DFT results

formula & symmetry & case & theory & remark & result & measured \\
\hline
Sr$_{2}$GaBiO$_{6}$ & C2/m & cell parameters taken from Sr$_{2}$AuBiO$_{6}$ & PBEsol & - & lowest Γ-point phonon frequency excluding acoustic modes (imaginary reported as negative) 63.71 1/cm & - \\
hexagonal boron nitride & - & [0001], [1$\bar{1}$00] shear strain component = +4.5% & rVV10 & doubtful: the differences between the cells may be largely numerical noise or rounding; without LO-TO splitting & maximum zone-center phonon frequency (no LO-TO splitting) 1324 1/cm & unstrained BN (hexagonal, AA' stacking, P63/mmc): highest zone-centre phonon 1366 cm⁻¹ (Raman spectroscopy) \\
Ta$_{4}$CP & C2/m & - & PBEsol & - & θ$_{D}$ from elastic constants 375.5 K & - \\
ZrTeSe$_{2}$S$_{2}$ & P$\bar{1}$ & - & r²SCAN+D3(BJ) & - & hole conductivity effective mass (directional harmonic mean) 0.216 m_0 & - \\
Sc$_{2}$AlP & Cmcm & - & r2SCAN & - & lowest Γ-point phonon frequency excluding acoustic modes (imaginary reported as negative) 85.08 1/cm & - \\
Au$_{3}$In & Pmmn & (001)-plane biaxial strain: +1.5% & r2SCAN & - & lowest Γ-point phonon frequency excluding acoustic modes (imaginary reported as negative) 42.07 1/cm & - \\
Cu$_{2}$MnSiSe$_{2}$Te$_{2}$ & Fmm2 & - & r2SCAN & without LO-TO splitting & maximum zone-center phonon frequency (no LO-TO splitting) 369 1/cm & - \\
Mn$_{2}$AlGe & I4mm & - & HSE06 & - & lowest Γ-point phonon frequency excluding acoustic modes (imaginary reported as negative) 118.9 1/cm & - \\
Ba$_{2}$AuBi & Fm$\bar{3}$m & - & HSE06 & - & calculated E$_{gap}$ 0.78 eV & - \\
Zr4TiNb3Ge4 & I-42m & - & HSE06 & without LO-TO splitting & maximum zone-center phonon frequency (no LO-TO splitting) 326 1/cm & - \\
Zn$_{3}$Hg$_{3}$Se$_{2}$S$_{4}$ & Cm & - & Stillinger-Weber (force field) & without LO-TO splitting & maximum zone-center phonon frequency (no LO-TO splitting) 423 1/cm & - \\
Y2AsTe & R3m & - & SevenNet-0 (machine-learned potential) & - & elastic tensor component C$_{44}$ 31.35 GPa; Poisson's ratio (Voigt–Reuss–Hill average) 0.311; longitudinal sound velocity v$_{l}$ (polycrystalline) 4.113 km/s; shear sound speed (polycrystalline) 2.154 km/s; θ$_{D}$ from elastic constants 238.0 K & - \\
Mg$_{2}$Y$_{6}$Ga$_{3}$Si & I4mm & (001)-plane biaxial strain: -2.4% & r2SCAN & without LO-TO splitting & maximum zone-center phonon frequency (no LO-TO splitting) 245 1/cm & - \\
V$_{2}$Ni$_{4}$Al$_{3}$Ga$_{3}$ & I4/mmm & - & MACE-MPA-0 (machine-learned potential) & without LO-TO splitting & maximum zone-center phonon frequency (no LO-TO splitting) 306 1/cm & - \\
TiPdNiGa & F$\bar{4}$3m & - & MACE-MPA-0 (machine-learned potential) & - & lowest Γ-point phonon frequency excluding acoustic modes (imaginary reported as negative) 108.2 1/cm & - \\
GaVO$_{4}$ (gallium vanadate) & F$\bar{4}$3m & - & rMGGAC & doubtful: the run may have ended in a false, metastable or unconverged electronic or spin state & hole conductivity effective mass (directional harmonic mean) 2.948 m_0 & - \\